Computed values

## SbBr3 (space group P-1), at 4 GPa
r2SCAN+D3(BJ) results
volume: 28.7 Å³ per atom
experiment: SbBr3 (P212121) at ambient pressure: volume 34.39 Å³/atom (diffraction)

## cubic CaF$_{2}$ (space group Fm$\bar{3}$m)
r2SCAN+D3(BJ) results
volume: 13.3 Å³ per atom
experiment: volume 13.59 Å³/atom (diffraction)

## rhombohedral Zr$_{2}$NbMo$_{3}$ (space group R$\bar{3}$m)
HSEsol+SOC results
density of states within about 0.2 eV of the Fermi level: 0.495 states/eV per atom

## CsPdO6Br (space group P312)
DD-RSH-CAM results
computed smallest direct gap: 4.847 eV

## Au2Cu3 (space group I4/mmm)
DFT-r2SCAN results
energy of formation: -0.03 eV per atom

## trigonal AlGeSb (space group P$\bar{3}$m1)
DFT-r2SCAN results
volume: 27.8 Å³ per atom

## ZnAlSiN3 (space group P21)
HSEsol results
remark: without LO-TO splitting
top optical phonon: 927 cm⁻¹

## hexagonal YVN$_{2}$ (space group P6$_{3}$/mmc)
optB88-vdW results
computed band gap: 0.00 eV

## Sb4Se3 (space group R-3m)
rVV10 results
bulk modulus: 38 GPa

## rhombohedral CsRbPtH$_{2}$ (space group R3m)
DFT-PBEsol results
static permittivity: 6.2

## monoclinic Ag$_{2}$HgCl$_{2}$Br$_{2}$ (space group C2)
DFT-r2SCAN results
computed band gap: 1.60 eV

## tetragonal Y$_{2}$GeS (space group I$\bar{4}$2d)
DFT-r2SCAN results
density: 3.707 g/cm³
mean distance to the nearest neighbour: 2.732 Å
lattice constant a: 6.181 Å
lattice constant c: 13.25 Å
mean distance from the Y site to its 4 nearest neighbours: 2.742 Å

## tetragonal KAgGa$_{2}$S$_{4}$ (space group I$\bar{4}$2m)
DFT-HSE06 results
computed band gap: 2.14 eV

## tetragonal TaIr (space group I4$_{1}$/amd)
DFT-r2SCAN results
lattice constant a: 3.897 Å
lattice constant c: 8.385 Å
density: 19.46 g/cm³
mean distance to the nearest neighbour: 2.756 Å

## tetragonal SnSi$_{7}$ (space group I$\bar{4}$2m), 1 GPa
DFT-r2SCAN results
volume: 21.4 Å³ per atom

## MgThN2 (space group Pmmn)
revTPSS results
remark: doubtful: it includes the strain energy of another functional's geometry
energy of formation: -1.25 eV per atom

## tetragonal Zr$_{2}$AuZn (space group P4/mmm)
DFT (LDA) results
density of states within about 0.2 eV of the Fermi level: 0.944 states/eV per atom
mean Fermi velocity: 3.623 10⁵ m/s

## hexagonal ZrHf$_{2}$B$_{6}$ (space group P6/mmm)
r2SCAN-L results
density of states within about 0.2 eV of the Fermi level: 0.095 states/eV per atom

## Ga2AlAsSb2 (space group Imm2)
DFT-r2SCAN results
density: 5.007 g/cm³
mean distance to the nearest neighbour: 2.530 Å
lattice constant a: 4.232 Å
lattice constant b: 12.70 Å
lattice constant c: 5.983 Å
mean distance from the As site to its 4 nearest neighbours: 2.487 Å

## AlSb (space group F-43m)
DFT-HSE06 results
computed band gap: 1.79 eV
experiment: band gap 1.63 eV (300 K, bulk)

## Y3ZnNiCuAl3 (space group P-6)
DFT-r2SCAN results
energy of formation: -0.56 eV per atom

## monoclinic Cs$_{6}$B$_{2}$S$_{5}$O (space group Pm)
DFT-r2SCAN results
mean distance from O to its nearest neighbour: 1.327 Å
mean distance from S to its nearest neighbour: 1.859 Å

## orthorhombic ScIn$_{2}$AlN$_{4}$ (space group Cmmm), 3 GPa
RS-DDH results
computed band gap: 2.10 eV

## tetragonal Li$_{2}$AcBSe$_{4}$ (space group I$\bar{4}$2m)
PET-OMat-S+D3(BJ) (machine-learned potential) results
bulk modulus: 60 GPa